compound  symmetry  experiment  functional  result
Ca₃Zn₃Te₂O₁₂  Ia3̄d, No. 230  -  r2SCANh  theoretical direct band gap 4.06 eV; theoretical density 5.13 g cm⁻³; energy above the convex hull of competing phases -59 meV per atom
Cu₂InAlS₄ (copper indium aluminum sulfide)  I4̄2m, No. 121  -  HSE06 hybrid DFT  theoretical direct band gap 1.76 eV
orthorhombic CaMnO₃  -  optical gap = 1.55 eV (at room temperature, from the onset of optical conductivity)  r2SCAN+U+rVV10  theoretical direct band gap 1.32 eV
quadruple perovskite LaCu₃Cr₄O₁₂  -  -  r2SCANh  theoretical direct band gap 1.51 eV; theoretical E_g^SOC 1.36 eV; theoretical density 6.24 g cm⁻³; energy above the convex hull of competing phases 8 meV per atom
Cu₂InBSe₄  I4̄, No. 82  -  r2SCANh  theoretical direct band gap 1.66 eV; theoretical density 5.75 g cm⁻³; energy above the convex hull of competing phases 28 meV per atom
Mg2TeSe  R3m  -  HSE06+D3  theoretical direct band gap 2.75 eV; theoretical E_g^SOC 2.45 eV; theoretical density 3.73 g cm⁻³; energy above the convex hull of competing phases 104 meV per atom
In₆TeO₁₂  R3̄, No. 148  -  HSE06 hybrid DFT  theoretical direct band gap 2.89 eV; theoretical E_g^SOC 2.89 eV
In₅SnSb₃Te  P1, No. 1  -  HSE06 hybrid DFT  theoretical direct band gap 0.23 eV; theoretical density 5.52 g cm⁻³; energy above the convex hull of competing phases 11 meV per atom